Compound  Space group  Case  Functional  Remark  Result  observed
Al4NP2As  Pmm2  -1% uniaxial strain along [001]  PBEsol  -  lowest optical phonon at the zone centre (negative if imaginary) 87.46 cm⁻¹  -
MgAuAl  Cmcm  -  PET-OMAD-S (machine-learned potential)  -  energy of formation -0.44 eV per atom  -
tetragonal rubidium potassium sulfide (RbK3S2)  P-4m2, no. 115  cell parameters taken from CsK3S2  HSE06  -  mean distance to the nearest neighbour 3.300 Å; mean distance from the Rb site to its 4 nearest neighbours 3.337 Å  -
cubic vanadium cobalt antimonide (VCoSb)  F-43m, no. 216  under 2.5 GPa  r2SCAN  doubtful; without LO-TO splitting  top optical phonon 240 cm⁻¹  -
wurtzite CdO  P63mc  -  r2SCAN  -  volume 16.5 Å³ per atom  CdO (Fm-3m): volume = 12.94 Å³/atom (diffraction)
hexagonal lanthanum copper tin selenide (La3CuSnSe7)  P6_3, no. 173  uniaxial strain ε = -4.5% along [11-20]  PET-MAD-S 1.6+D3(BJ) (machine-learned potential)  doubtful  energy relative to the unstrained cell 9.058 meV/atom; uniaxial stress, positive in tension -2.520 GPa  -
trigonal RbGaAsH  P3m1, no. 156  -  r2SCAN  -  volume 22.8 Å³ per atom  -
orthorhombic yttrium zirconium oxide (Y2ZrO5)  Cmc2_1, no. 36  cell parameters taken from Bi2ZrO5  r2SCAN  -  calculated smallest direct gap 3.849 eV  -
CaYB2O6  R-3  -  r2SCAN  -  lowest optical phonon at the zone centre (negative if imaginary) 128.8 cm⁻¹  -
tetragonal cesium sodium palladium hydride (CsNaPdH2)  I4mm, no. 107  -0.75% equibiaxial strain in (001)  MACE-MPA-0 (machine-learned potential)  -  energy relative to the unstrained cell 0.251 meV/atom; mean in-plane stress, positive in tension -0.241 GPa  -
KMg4SbBi2  P4/mmm  -  HSE06  -  lowest optical phonon at the zone centre (negative if imaginary) 42.11 cm⁻¹  -
cubic barium oxide (BaO)  F-43m, no. 216  -  r2SCAN  -  lattice constant a 5.925 Å; density 4.896 g/cm³; mean distance to the nearest neighbour 2.566 Å  BaO (rock salt, Fm-3m): density = 5.992 g/cm³ (298 K, X-ray density)
monoclinic Cu2GeTe3  Cm, no. 8  -  PBEsol  -  volume 26.2 Å³ per atom  -
Ag2SiS3  Cc  at 2 GPa  PBEsol  without LO-TO splitting  top optical phonon 576 cm⁻¹  -
orthorhombic Rb2TlNO4  Imm2, no. 44  -  PBEsol  -  shear modulus (Hill average) 15.14 GPa; Young's modulus (Hill average) 39.15 GPa; Poisson's ratio (Hill average) 0.293; longitudinal speed of sound in a polycrystal 3.083 km/s; transverse speed of sound in a polycrystal 1.669 km/s  -
trigonal intermetallic IrRh5Ni3  P31m, no. 157  cell parameters taken from Co5IrNi3  PET-OMat-S (machine-learned potential)  -  lowest optical phonon at the zone centre (negative if imaginary) 128.5 cm⁻¹  -